## Mg5HgS4Te2 (space group P3m1, #156)
PBEsol results
single-crystal elastic constant C13: 35.10 GPa
single-crystal elastic constant C33: 72.83 GPa
single-crystal elastic constant C44: 10.85 GPa
Hill-averaged Poisson ratio: 0.368
vL (polycrystal): 4.243 km s⁻¹
transverse sound velocity vt of the polycrystalline aggregate: 1.937 km s⁻¹

## ordered Cd0.2Hg0.8Se0.2Te0.8 (space group Imm2, #44), (001) plane strained biaxially by -1%
r2SCAN results
average volume per atom: 33.9 Å³/atom

## Tl2GeBr3Cl2I (space group Cm)
PBEsol results
conduction-band effective mass: 0.59 m0

## Mo2RhNi (space group Pmmn, #59)
r2SCAN results
D(E) averaged from about 0.2 eV below to about 0.2 eV above EF: 0.637 states/eV per atom

## Na2ThP2 (space group P-3m1, #164)
MACE-MPA-0 (machine-learned potential) results
bulk elastic modulus: 46 GPa

## RePd5 (space group Cmmm, #65)
RPA@r2SCAN results
ΔHf: 0.08 eV per atom

## CrRu2Rh6 (space group C2/m), +2.4% biaxial strain in the (001) plane
HSE06 results
D(E) averaged from about 0.2 eV below to about 0.2 eV above EF: 0.790 states/eV per atom
strain energy Es: 26.60 meV atom⁻¹
mean in-plane normal stress in the tension-positive convention: 12.62 GPa

## Ga2SbNAs2 (space group P3m1, #156), cell parameters taken from Ga2AlNAs2
HSE06 results
computed Eg: 0.00 eV

## RuIrNi4Al2C (space group P4/mmm, #123), uniaxial [110] strain of +3.6%
optPBE-vdW results
computed Eg: 0.00 eV

## AgCuZnSiTe4 (space group I-4, #82)
HSE06 results
average volume per atom: 28.5 Å³/atom

## Li2MnCl4 (space group I-42m, #121), (001) in-plane biaxial strain of +2.4%, no out-of-plane cell relaxation
PBEsol results
maximum local spin moment: 4.337 μB
MAE (positive for easy axis): -0.003 meV atom⁻¹
magnetocrystalline anisotropy energy density (positive for an easy axis): -0.022 MJ/m³
orbital moment m_orb of the most strongly magnetic element: 0.003 μB
strain energy Es: 1.363 meV atom⁻¹
mean in-plane normal stress in the tension-positive convention: 0.523 GPa

## Sn2NiF6 (space group Cmce, #64)
PBE+U results
maximum local spin moment: 1.840 μB

## IrGa4Al (space group I4/mcm), -2.4% biaxial strain in the (001) plane
r2SCAN results
remark: doubtful: the average over energy may be far from the value at the Fermi level itself, and can even change the other way
D(E) averaged from about 0.4 eV below to about 0.4 eV above EF: 0.361 states/eV per atom

## cadmium sulfide (CdS) (space group R3m, #160), uniaxial [1-100] strain of +3%
PBEsol results
mh* (harmonic average over directions): 0.310 m0
strain energy Es: 3.298 meV atom⁻¹
uniaxial stress σ (positive in tension): 1.550 GPa
experimental value: unstrained CdS (wurtzite, P63mc): hole mass 0.8 m_e

## CdTiGa2 (space group P4/mmm, #123)
HSE06 results
ΘD (elastic): 349.7 K

## KHgCl3 (space group Pm-3m, #221)
SevenNet-l3i5 (machine-learned potential) results
ΔHf: -1.14 eV per atom
experimental value: KHgCl3 (phase not stated): formation enthalpy -671.1 kJ/mol, or -1.391 eV/atom

## In2BiTe (space group P4/mmm)
PBEsol results
single-crystal elastic constant C13: 14.88 GPa
single-crystal elastic constant C33: 123.2 GPa
single-crystal elastic constant C44: 16.78 GPa
Hill-averaged Poisson ratio: 0.302

## SnPbSSe (space group P2/m, #10)
PBEsol results
ΔHf: -0.48 eV per atom

## NaCl-type indium phosphide, uniaxial [110] strain of +0.8%
r2SCAN results
D(E) averaged from about 0.2 eV below to about 0.2 eV above EF: 0.508 states/eV per atom
mean carrier speed at the Fermi energy: 6.944 10⁵ m/s
strain energy Es: 0.500 meV atom⁻¹
uniaxial stress σ (positive in tension): 0.951 GPa

## C4H6N6O3 (space group C2/c, #15), (001) in-plane biaxial strain of +2.4%, no out-of-plane cell relaxation
rVV10 results
strain energy Es: 1.836 meV atom⁻¹
mean in-plane normal stress in the tension-positive convention: 1.166 GPa

## KAgC2N2 (space group R-3m, #166)
DD-RSH-CAM results
computed Eg^dir: 7.304 eV

## ordered Mg0.8Zn0.2Te (space group R-3m, #166)
PBEsol results
R(589 nm): 36.95 %
real refractive index (589 nm): 4.033
k at 589 nm: 0.505
real refractive index (193 nm): 1.186
k at 193 nm: 2.646

## SnS2 (space group Fd-3m), at 2 GPa
HSE06 results
computed Eg: 2.09 eV
experimental value: SnS2 (P-3m1): band gap 2.1 eV (n-type)

## Sc3ZrIn2C2 (space group P-3m1, #164)
r2SCAN results
computed Eg: 0.00 eV

## Th3P4-type La3Te4, +2% [110] uniaxial strain, lateral dimensions fixed
r2SCAN results
average nearest-neighbor distance ⟨dNN⟩: 3.281 Å
minimum first-shell coordination distance d_min of Te: 3.274 Å
distance from Te to its farthest first-shell neighbor: 3.750 Å

## Y4AlSiNO8 (space group P21/c)
PBEsol results
ΘD (elastic): 533.9 K

## Sc2Te3 (space group Fddd), +0.5% biaxial strain in the (100) plane
PBEsol results
average volume per atom: 28.8 Å³/atom
experimental value: unstrained Sc2Te3 (Fddd): volume 29.41 Å³/atom (298 K, diffraction)

## K2ZrTaO6 (space group Fm-3m, #225)
HSEsol results
D(E) averaged from about 0.2 eV below to about 0.2 eV above EF: 0.426 states/eV per atom
G_Hill: 102.0 GPa
VRH Young's modulus: 257.7 GPa
single-crystal elastic constant C11: 399.2 GPa
single-crystal elastic constant C12: 72.60 GPa
single-crystal elastic constant C44: 73.69 GPa

## FeB-type manganese monoboride, uniaxial [010] strain of +0.75%
PBEsol+DMFT results
largest long-lived d-shell local moment in the paramagnetic state: 1.145 μB
largest unscreened (instantaneous) d-shell local moment: 2.177 μB
effective mass enhancement: 2.926

## Sc2GeO5 (space group C2/c), +2% uniaxial strain along [010]
r2SCAN+rVV10 results
conduction-band effective mass: 0.75 m0

## AuIn (space group Pnma, #62), +3.6% [100] uniaxial strain, lateral dimensions fixed
r2SCAN results
average nearest-neighbor distance ⟨dNN⟩: 2.841 Å
minimum first-shell coordination distance d_min of Au: 2.841 Å
distance from Au to its farthest first-shell neighbor: 2.978 Å

## BaSc2Te4O12 (space group P-1)
mBEEF results
remark: doubtful: it includes the strain energy of another functional's geometry
ΔHf: -2.22 eV per atom